DFT results

Te2Br [Cm] was studied in r2SCAN+rVV10, where its calculated band gap equals 0.6 eV. In experiments on Te2Br (phase not stated), the band gap is 0.6 eV (single crystal, electrical conductivity vs temperature).
Ag2PtCl6 [R-3] was studied in HSE06 hybrid DFT, where its calculated band gap equals 2.7 eV.
YGa2Ge2 [R-3m] was studied in r2SCAN meta-GGA, where its shear modulus equals 34 GPa and its Young's modulus equals 88 GPa.
V8O7F2 [P-3m1] was studied in r2SCAN+U+rVV10, where its net magnetic moment equals 0.0 μB per atom.
Within r2SCAN meta-GGA, CsNaSn2F6 [P63mc] is found to have a net magnetic moment of 0.0 μB per atom.
Na2AgSb [Cmcm] was studied in GGA-PBE, where its volume equals 27 Å³ per atom. Measurements on it find a volume of 26.50 Å³/atom (diffraction).
CeNH [F-43m] was studied in the RPA on formation and cohesion (on PBE's orbitals), where its formation energy by the RPA equals -1.10 eV per atom.
Fe3ThN4 [I-42m] was studied in r2SCAN meta-GGA, where its density equals 8.18 g/cm³, its energy above competing phases equals 93 meV/atom, its cohesive energy equals 5.44 eV/atom and its states at Fermi level equals 0.46 per eV per atom.